Computed values

## (107) orthorhombic Zn₄Cu₄Sr₃ surface (Immm, orthorhombic)
r²SCAN results
surface formation energy: 0.8 J/m2

## (001) orthorhombic Zn₂Ag₁₀Ca surface (Fmmm, orthorhombic)
r²SCAN results
WF: 4.0 eV

## rhombohedral Al₄CdAs₄S (R3m, rhombohedral)
r²SCAN results
shear modulus μ: 38 GPa
Young's modulus of elasticity: 97 GPa

## rhombohedral AlCdAsSe (R3m, rhombohedral)
HSE06+D3 results
theoretical band-gap energy: 2.2 eV

## rhombohedral TaFeMn₂O₆ (R3, rhombohedral)
r2SCAN+U results
lowest optical phonon frequency ω_opt(Γ): 130 cm⁻¹

## monoclinic ScBiCa₂O₆ (P2₁/c, monoclinic)
r²SCAN results
net spin moment: 0.0 μB/atom

## Cd3ZnO4 (Pmn21), (210) surface
r²SCAN results
surface formation energy: 0.9 J/m2

## chalcopyrite InGaP2 (I-42d), gap: HSE06, wavelength: 775, thickness: 500
r²SCAN results
theoretical EP at the smallest direct gap: 14.85 eV

## wilkmanite (trinickel tetraselenide)
r²SCAN results
volume: 17 Å3/atom
experimental value: volume 16.79 Å³/atom (diffraction)

## (010) orthorhombic La₄GeTe₃ surface (Cmmm, orthorhombic)
r2SCAN+rVV10 results
surface formation energy: 0.7 J/m2

## monoclinic Nb₂TiZnO₈ (C2/c, monoclinic), temperature: 300, grain: 20
HSE06 results
maximum directional lattice thermal conductivity κ_lat at T = 300 K (BTE with HSE06 force constants): 4.63 W m⁻¹ K⁻¹
isotopically pure mean κL at 300 K (HSE06, BTE): 3.76 W m⁻¹ K⁻¹
HSE06-BTE ratio of four-phonon to total scattering for heat-conducting modes at T = 300 K: 10.3 %
phonon MFP at 50% of cumulative κL at 300 K from the HSE06 Boltzmann transport equation: 23.0 nm
aa component of the lattice thermal conductivity tensor at 300 K (phonon Boltzmann equation, DFT-HSE06): 3.99 W m⁻¹ K⁻¹
lattice thermal conductivity κb at 300 K from HSE06 BTE calculations: 2.62 W m⁻¹ K⁻¹

## orthorhombic Be₂ZnS₃ (Fdd2, orthorhombic)
r2SCAN+rVV10 results
net spin moment: 0.0 μB/atom

## Y5Co2Au (I4/mcm)
r²SCAN results
fraction of incident solar radiation absorbed by a flat surface: 42 %
light transmittance τv of a layer of thickness 10 nm under daylight illumination: 27 %
localized surface plasmon resonance quality factor −ε1/ε2 at 633 nm: 0.15
spectral reflectance at 633 nm: 55 %
a* minus b* in the CIE L*a*b* colour space: 0.7

## Ho3VO6 (R-3)
r2SCAN+U with the gap of HSE06, with independent particles results
extinction coefficient k of the film at 193 nm: 0.16
index of refraction of the film at 193 nm: 2.30

## orthorhombic Ti₄SiC₂ (Cmcm, orthorhombic)
r²SCAN results
enthalpy of formation: -0.9 eV per atom

## rhombohedral GaSi₂P (R3m, rhombohedral)
an optimally tuned hybrid (PBE-based) results
tuned short-range exact-exchange mixing parameter: 22.8 %
⟨r²⟩ − ⟨r⟩² of the Wannier function used for tuning: 4.21 Å²